PBEsol predicts that monoclinic LuScTa$_{2}$O$_{8}$ (P2) (uniaxial strain ε = -1% along [001]) has a unit-cell parameter a of 4.911 Å, a lattice parameter b of 5.687 Å, a c-axis lattice parameter of 5.095 Å, a density of 8.291 g cm⁻³, an average nearest-neighbour interatomic distance of 1.959 Å and a d$_{min}$(O–first shell) of 1.892 Å. PBEsol predicts that orthorhombic Fe$_{2}$PtNi$_{9}$ (Cmmm) has a unit-cell parameter a of 5.004 Å, a lattice parameter b of 15.01 Å, a c-axis lattice parameter of 3.509 Å, a density of 10.52 g cm⁻³ and an average nearest-neighbour interatomic distance of 2.448 Å. PBE gives LiIO3 (P63) (-2% biaxial strain in the (0001) plane) a unit-cell parameter a of 5.412 Å, a c-axis lattice parameter of 5.302 Å, a density of 4.490 g cm⁻³, an average nearest-neighbour interatomic distance of 1.885 Å, a d$_{min}$(I–first shell) of 1.836 Å and a maximum first-shell I–neighbour separation r$_{max}$ of 1.836 Å. When unstrained LiIO3 (point group 6, P63) is measured, the density is 4.5 g/cm³. When unstrained LiIO3 (α, P63) is measured, a = 5.481, c = 5.171 Å (single crystal). PBE predicts that monoclinic Pr$_{4}$V$_{7}$Sn$_{2}$Ge$_{4}$ (C2/m) has a unit-cell parameter a of 16.45 Å, a lattice parameter b of 4.380 Å, a c-axis lattice parameter of 11.64 Å and a ∠(a, c) of the conventional cell of 121.2 degrees. PBE predicts that M'-type yttrium orthotantalate (uniaxial strain ε = -0.8% along [100]) has a unit-cell parameter a of 5.107 Å, a lattice parameter b of 5.559 Å, a c-axis lattice parameter of 5.345 Å, a density of 7.351 g cm⁻³, an average nearest-neighbour interatomic distance of 1.989 Å and a d$_{min}$(O–first shell) of 1.884 Å. Experimentally, YTaO4 (M' monoclinic, P2/c) has a density of 7.55 g/cm³ (lightly doped phosphor). Experimentally, YTaO4 (P2/c) has a = 5.109, c = 5.296 Å (powder, synchrotron X-ray diffraction, on the paper's own axes). PBE predicts that orthorhombic TaNbO$_{5}$ (Pmn2$_{1}$) has a unit-cell parameter a of 3.858 Å, a lattice parameter b of 3.950 Å, a c-axis lattice parameter of 13.06 Å, a density of 5.902 g cm⁻³ and an average nearest-neighbour interatomic distance of 1.885 Å. PBEsol predicts that tetragonal Ta$_{5}$Nb$_{2}$Ru$_{7}$ (P4/mmm) has a unit-cell parameter a of 3.022 Å, a c-axis lattice parameter of 23.85 Å, a density of 13.71 g cm⁻³, an average nearest-neighbour interatomic distance of 2.694 Å, a d$_{min}$(Ta–first shell) of 2.645 Å and a maximum first-shell Ta–neighbour separation r$_{max}$ of 3.420 Å. PBE+D3(BJ) gives trigonal Cd$_{2}$AsI (P3m1) a unit-cell parameter a of 4.502 Å, a c-axis lattice parameter of 7.561 Å, a density of 5.338 g cm⁻³, an average nearest-neighbour interatomic distance of 2.683 Å, a d$_{min}$(I–first shell) of 3.027 Å and a maximum first-shell I–neighbour separation r$_{max}$ of 3.027 Å. PBEsol gives ScInAl2O6 (R3) a unit-cell parameter a of 5.105 Å, a c-axis lattice parameter of 13.26 Å, a density of 5.155 g cm⁻³, an average nearest-neighbour interatomic distance of 1.924 Å, a d$_{min}$(Sc–first shell) of 2.058 Å and a maximum first-shell Sc–neighbour separation r$_{max}$ of 2.191 Å. PBEsol gives Ti2MgS4 (Fd-3m) (at 9 GPa) a unit-cell parameter a of 9.916 Å, a density of 3.383 g cm⁻³, an average nearest-neighbour interatomic distance of 2.320 Å and a mean distance between the magnesium site and the 4 closest atoms of 2.288 Å. PBE predicts that orthorhombic Te$_{2}$SO$_{9}$ (Cmmm) has a unit-cell parameter a of 7.138 Å, a lattice parameter b of 12.04 Å, a c-axis lattice parameter of 3.801 Å, a density of 4.385 g cm⁻³, an average nearest-neighbour interatomic distance of 1.801 Å and a d$_{min}$(Te–first shell) of 1.900 Å. rev-vdW-DF2 gives SnGeSe2 (Pmc21) a unit-cell parameter a of 4.025 Å, a lattice parameter b of 4.466 Å, a c-axis lattice parameter of 11.32 Å, a density of 5.702 g cm⁻³ and an average nearest-neighbour interatomic distance of 2.635 Å. PBEsol predicts that trigonal Ru$_{3}$Co$_{6}$Cu$_{5}$ (P3m1) (uniaxial strain ε = -1% along [0001]) has a unit-cell parameter a of 2.562 Å, a c-axis lattice parameter of 28.20 Å, a density of 10.10 g cm⁻³, an average nearest-neighbour interatomic distance of 2.466 Å, a d$_{min}$(Co–first shell) of 2.393 Å and a maximum first-shell Co–neighbour separation r$_{max}$ of 2.562 Å. PBE predicts that rhombohedral Hf$_{2}$Zr$_{3}$O$_{10}$ (R-3m) (at p = 2.5 GPa) has a unit-cell parameter a of 3.594 Å, a c-axis lattice parameter of 44.02 Å, a density of 7.999 g cm⁻³, an average nearest-neighbour interatomic distance of 2.193 Å, a d$_{min}$(Zr–first shell) of 2.204 Å and a maximum first-shell Zr–neighbour separation r$_{max}$ of 2.217 Å. PBEsol predicts that trigonal Cd$_{3}$MgSe$_{3}$Te (P3m1) (uniaxial strain ε = +1.5% along [11-20]) has a unit-cell parameter a of 4.356 Å, a c-axis lattice parameter of 14.19 Å, a density of 5.115 g cm⁻³, an average nearest-neighbour interatomic distance of 2.638 Å, a d$_{min}$(Te–first shell) of 2.735 Å and a maximum first-shell Te–neighbour separation r$_{max}$ of 2.806 Å. PBEsol predicts that B2 C1 Si1 Zn1 (Pmn21, no. 31) (-1.2% [100] uniaxial strain) has a unit-cell parameter a of 2.845 Å, a lattice parameter b of 10.93 Å, a c-axis lattice parameter of 3.958 Å, a density of 3.429 g cm⁻³, an average nearest-neighbour interatomic distance of 1.841 Å and a d$_{min}$(Si–first shell) of 2.065 Å. PBEsol gives tetragonal Ca$_{2}$TiTaO$_{6}$ (P4/mmm) (at p = 12 GPa) a unit-cell parameter a of 3.854 Å, a c-axis lattice parameter of 7.709 Å, a density of 5.872 g cm⁻³ and an average nearest-neighbour interatomic distance of 2.050 Å. PBE predicts that Ti4NbN5 (C2/m) (+1.5% biaxial strain in the (100) plane) has a unit-cell parameter a of 10.00 Å, a lattice parameter b of 3.071 Å, a c-axis lattice parameter of 7.546 Å, a density of 5.866 g cm⁻³, an average nearest-neighbour interatomic distance of 2.123 Å and a d$_{min}$(Nb–first shell) of 2.177 Å. rev-vdW-DF2 predicts that trigonal WMoTe$_{4}$ (P-3m1) ((0001)-plane biaxial strain: +1.5%) has a unit-cell parameter a of 3.588 Å, a c-axis lattice parameter of 27.96 Å, a density of 8.420 g cm⁻³, an average nearest-neighbour interatomic distance of 2.744 Å, a d$_{min}$(Te–first shell) of 2.742 Å and a maximum first-shell Te–neighbour separation r$_{max}$ of 2.746 Å. PBEsol predicts that monoclinic PdNiSi$_{2}$ (P2$_{1}$/m) ((001)-plane biaxial strain: -1%) has a unit-cell parameter a of 5.268 Å, a lattice parameter b of 3.382 Å, a c-axis lattice parameter of 5.897 Å, a density of 6.995 g cm⁻³, an average nearest-neighbour interatomic distance of 2.323 Å and a d$_{min}$(Pd–first shell) of 2.427 Å. rev-vdW-DF2 gives 2H-tungsten(IV) selenide a unit-cell parameter a of 3.302 Å, a c-axis lattice parameter of 13.10 Å, a density of 9.177 g cm⁻³ and an average nearest-neighbour interatomic distance of 2.546 Å. When WSe2 (P63/mmc) is measured, a = 3.277, c = 12.947 Å (X-ray diffraction) and the density is 9.2 g/cm³. PBE gives hexagonal Ni$_{7}$Al$_{2}$Ga$_{2}$ (P-6m2) ((0001)-plane biaxial strain: -1%) a unit-cell parameter a of 3.969 Å, a c-axis lattice parameter of 9.902 Å, a density of 7.428 g cm⁻³, an average nearest-neighbour interatomic distance of 2.369 Å, a d$_{min}$(Ni–first shell) of 2.291 Å and a maximum first-shell Ni–neighbour separation r$_{max}$ of 2.690 Å. r2SCAN predicts that BaSc2TiO6 (R32) has a unit-cell parameter a of 5.624 Å, a c-axis lattice parameter of 14.48 Å, a density of 4.661 g cm⁻³ and an average nearest-neighbour interatomic distance of 1.983 Å. PBE predicts that cubic Sn$_{3}$PbTe$_{4}$ (Pm-3m) has a unit-cell parameter a of 6.453 Å, a density of 6.635 g cm⁻³ and an average nearest-neighbour interatomic distance of 3.227 Å. PBE gives orthorhombic niobia (Pbam) a unit-cell parameter a of 5.738 Å, a lattice parameter b of 12.15 Å, a c-axis lattice parameter of 3.588 Å, a density of 3.530 g cm⁻³, an average nearest-neighbour interatomic distance of 1.855 Å and a d$_{min}$(Nb–first shell) of 1.799 Å. Experiment gives Nb2O5 (phase not stated) a density of 4.47 g/cm³ (given as specific gravity). PBEsol gives AlGa3N4 (P3m1) (-1.5% uniaxial strain along [11-20]) a unit-cell parameter a of 3.164 Å, a c-axis lattice parameter of 10.31 Å, a density of 5.483 g cm⁻³, an average nearest-neighbour interatomic distance of 1.919 Å, a d$_{min}$(Ga–first shell) of 1.930 Å and a maximum first-shell Ga–neighbour separation r$_{max}$ of 1.958 Å. PBEsol gives monoclinic Ge$_{2}$SiN$_{4}$ (Pm) ((001)-plane biaxial strain: +3%) a unit-cell parameter a of 8.141 Å, a lattice parameter b of 3.114 Å, a c-axis lattice parameter of 7.827 Å, a density of 4.495 g cm⁻³, an average nearest-neighbour interatomic distance of 1.802 Å and a d$_{min}$(N–first shell) of 1.740 Å. rev-vdW-DF2 gives monoclinic CrMnP$_{2}$S$_{6}$ (C2) ((001)-plane biaxial strain: +1.5%) a unit-cell parameter a of 5.984 Å, a lattice parameter b of 10.37 Å, a c-axis lattice parameter of 6.517 Å, a density of 3.112 g cm⁻³, an average nearest-neighbour interatomic distance of 2.164 Å and a d$_{min}$(P–first shell) of 2.081 Å. r2SCAN predicts that monoclinic Ge$_{2}$STe (Cm) (at p = 8 GPa) has a unit-cell parameter a of 6.912 Å, a lattice parameter b of 3.891 Å, a c-axis lattice parameter of 12.72 Å, a density of 6.040 g cm⁻³, an average nearest-neighbour interatomic distance of 2.562 Å and a d$_{min}$(S–first shell) of 2.433 Å. PBE gives Ni4MnC2Si (I4/mcm, tetragonal) a unit-cell parameter a of 5.168 Å and a c-axis lattice parameter of 11.68 Å. PBE gives In5PAs2Sb2 (Imm2) a unit-cell parameter a of 4.471 Å, a lattice parameter b of 22.32 Å, a c-axis lattice parameter of 6.319 Å, a density of 5.259 g cm⁻³, an average nearest-neighbour interatomic distance of 2.681 Å and a d$_{min}$(Sb–first shell) of 2.828 Å. PBE predicts that C54 TiSi2 (Fddd) (-1.5% uniaxial strain along [001]) has a unit-cell parameter a of 4.824 Å, a lattice parameter b of 8.273 Å, a c-axis lattice parameter of 8.429 Å, a density of 4.108 g cm⁻³, an average nearest-neighbour interatomic distance of 2.517 Å and a d$_{min}$(Ti–first shell) of 2.531 Å. In experiments on TiSi2 (Fddd), a = 4.8, b = 8.27, c = 8.55 Å (quoted from Rosenkranz and Frommeyer, on the paper's own axes). In experiments on unstrained TiSi2 (orthorhombic, Fddd), the density is 4 g/cm³.